How well do first-principles methods describe G-phase Mg6Ni16Si7?

Lattice constant a. Experiment gives 11.316 Å (powder X-ray diffraction). Calculations give 11.29 Å with DFT (PBE).